Simulation summary

With r2SCAN meta-GGA, we obtain for In2 O3 Si1 (space group C2/m, no. 12) a magnetic moment per atom of 0.0 μB per atom.
Calculations on Mg1 N3 Re1 (space group C2/c, no. 15) with r2SCAN meta-GGA yield an average volume per atom of 13 Å³ per atom.
With HSE06 hybrid DFT, we obtain for K3MnCrO8 (space group R3m) a calculated electronic band gap of 2.0 eV.
Calculations on CuSeO4 (space group Pnma) with r²SCAN+U+rVV10 yield an average volume per atom of 12 Å³ per atom.
Calculations on AlZrMoS5 (space group R3m) with r²SCAN+rVV10 yield an average volume per atom of 20 Å³ per atom.
Calculations on In2 Mo1 O5 (space group Cc, no. 9) with r²SCAN+U yield a calculated electronic band gap of 0.6 eV.
Calculations on Y2VTe5 (space group C2/m) with r²SCAN+rVV10 yield an average volume per atom of 32 Å³ per atom.
Calculations on Ni2 O5 S1 (space group I4_1/amd, no. 141) with r²SCAN+U yield a formation enthalpy of -1.4 eV per atom.
Calculations on Mo1 Ni2 Se5 (space group P-3, no. 147) with r²SCAN+rVV10 yield an average volume per atom of 19 Å³ per atom.
Experimentally, Cr1 Li1 O2 (R-3m) has a bulk modulus of 161 GPa. Calculations on Cr1 Li1 O2 (space group C2/c, no. 15) with r²SCAN+U yield a compression modulus of 156 GPa.
Experiment gives Cu1 Na1 O1 (I4/mmm) a volume of 15.27 Å³/atom (diffraction). With r2SCAN meta-GGA, we obtain for Cu1 Na1 O1 (space group I4/mmm, no. 139) an average volume per atom of 15 Å³ per atom.
With r²SCAN+rVV10, we obtain for In1 P1 Te1 Zn1 (space group Pmn2_1, no. 31) a compression modulus of 60 GPa.
Calculations on La2MnIrN4 (space group I4/mmm) with r2SCAN meta-GGA yield a formation enthalpy of -1.0 eV per atom.
Calculations on O8 Ru3 Ti1 (space group Immm, no. 71) with r2SCAN meta-GGA (remark: the magnetic order is undecided) yield a magnetic moment per atom of 0.0 μB per atom.
Calculations on Al3 O6 Sb1 (space group P-3, no. 147) with r²SCAN+rVV10 yield an average volume per atom of 11 Å³ per atom.
Calculations on C2 F1 In3 (space group I4/mmm, no. 139) with r2SCAN meta-GGA yield a formation enthalpy of -0.3 eV per atom.